DFT results

Within DFT (PBE), Al6As4SbP (Cm) is found to have a volume of 24.1 Å³/atom.
Within SevenNet-0 (machine-learned potential), O-site H (HO) in ilmenite-type LN (1 in 24) is found to have a substitution energy of 3.38 eV.
Within rSCAN, an ultrathin sheet of HfSnS4 (C2/m) (2 layers) is found to have an ionization energy of 6.92 eV.
Within DFT (LDA), theta-aluminum oxide is found to have a computed smallest direct gap of 5.062 eV. Experiment gives Al2O3 (α (sapphire), R-3c) a band gap of 8.8 eV.
Within DFT (LDA), N substituting for O in spinel CdGa2O4 (Fd-3m) (12.5% N) is found to have a computed widest gap near the Fermi level of 0.713 eV and a computed gap between filled and empty levels of 0.000 eV. Experiment gives undoped CdGa2O4 (Fd-3m) a band gap of 3.5 eV (powder, diffuse reflectance).
Within LAK, ordered Al0.5Ga1.5O3 (Cm) (remark: doubtful: it includes the strain energy of another functional's geometry) is found to have an energy of mixing from Ga2O3 and Al2O3 in the C2/m structure of 6.514 meV/atom.
the TaAl(010) surface (Cmmm) (19.0 Å film) was studied in PET-OMat-S (machine-learned potential), where its surface energy equals 1.87 J/m2.
SnSi4C2Ge3 (Cm) was studied in DFT (r2SCAN), where its density of states within about 0.4 eV of the Fermi level equals 0.046 states/eV per atom.
A neutral Ga vacancy defect (VGa) in LuIn2GaO6 (R3) (40-atom cell, from the pure elements) was studied in RPBE (remark: doubtful: it includes the strain energy of another functional's geometry), where its defect formation energy equals 9.19 eV.
The (11-20) surface of KYF4 (potassium yttrium tetrafluoride) (R-3m) (7.9 Å film) was studied in DFT (PBEsol), where its surface energy equals 0.40 J/m2.
the TaCu(11-20) surface (R-3m) (8.4 Å film) was studied in ADP (force field), where its surface energy equals 2.21 J/m2.
Within HSEsol, a sheet of W3Te2S4 is found to have a computed band gap of 2.08 eV.
Within DFT (PBEsol), Al4GeO8 (C2/m) is found to have a volume of 10.0 Å³/atom.
Within PET-MAD-S 1.6 (machine-learned potential), rock-salt tantalum monocarbide (Fm-3m) is found to have an energy of formation of -0.73 eV/atom. As measured, it has a formation enthalpy of -142.7 kJ/mol (298.15 K).
Within DFT (r2SCAN), a sheet of MoSSe (P63mc) (1 layer) (remark: doubtful) is found to have an ionization energy of 6.22 eV.
Mg2InB6 (Cmmm) was studied in DFT (r2SCAN), where its computed band gap equals 0.00 eV.